Calculated properties

compound	symmetry	system	theory	remark	result	measured
GaInS$_{3}$	R3c	+1.6% biaxial strain in the (0001) plane	PET-OMAD-S (machine-learned potential)	-	atomic volume 20.3 Å^3/atom	-
SiGe	P3m1	+3% biaxial strain in the (0001) plane	Tersoff (force field)	-	lowest Γ-point phonon frequency excluding acoustic modes (imaginary reported as negative) 74.09 cm⁻¹	-
AlGaSc$_{2}$O$_{6}$	R3	-	DFT (PBEsol)	-	lowest Γ-point phonon frequency excluding acoustic modes (imaginary reported as negative) 180.7 cm⁻¹	-
InGa2P3	P3m1	-	PBE0	-	computed E$_{g}$ 2.20 eV	-
Cd$_{5}$SSe$_{3}$Te	Imm2	-	DFT (PBE)	-	m$_{h}$* (harmonic average over directions) 0.156 m_0	-
GdN	Fm-3m	-	PW91	-	near-Fermi-level density of states (DOS, window half-width ≈ 0.2 eV) 0.046 states/eV per atom; spin polarization near the Fermi level 85.55 %; maximum atom-resolved spin moment 7.122 Bohr magnetons	GdN (Fm-3m): ordered moment = 7 μB (film, 79.4 nm, for Gd, SQUID saturation magnetisation)
perovskite potassium magnesium hydride	-	-	HSEsol	-	computed E$_{g}$ 3.46 eV	-
WZrN$_{2}$	R$\bar{3}$m	-	DFT (PBEsol)	-	atomic volume 10.9 Å^3/atom	-
Zr$_{2}$SrBaO$_{6}$	R3m	-	DFT (PBEsol)	-	heat of formation -3.35 eV atom⁻¹	-
NaLiS2	P-6m2	-	TPSS	-	computed E$_{g}$ 1.38 eV	-
gallium monoarsenide	P6$_{3}$/mmc	-	DFT-LDA	doubtful: it includes the strain energy of another functional's geometry	E − E$_{ZB}$ 302.4 meV per atom	-
boron nitride	-	2D sheet	DFT (PBE)	doubtful	m$_{e}$* 0.95 m_0	-
scandium sesquioxide	R$\bar{3}$c	-	DFT (PBE)	-	atomic volume 11.9 Å^3/atom	Sc2O3 (Ia-3): volume = 11.80 Å³/atom (diffraction)
PbSi$_{5}$N$_{8}$	Pm	-	GLLB-SC	-	m$_{e}$* 0.58 m_0	-
Cr$_{4}$NiMgO$_{8}$	F$\bar{4}$3m	+3.6% biaxial strain in the (111) plane, other dimensions held	DFT (PBEsol)	doubtful	near-Fermi-level density of states (DOS, window half-width ≈ 0.4 eV) 0.593 states/eV per atom; spin polarization near the Fermi level 13.18 %; E(ε) − E(0) 31.06 meV per atom	-
ferroelectric lithium metaniobate	R3c	-3% biaxial strain in the (0001) plane	HSE06@PBE	-	computed E$_{g}$ 5.47 eV	unstrained LiNbO3 (R3c): band gap = 4.0 eV (approximate)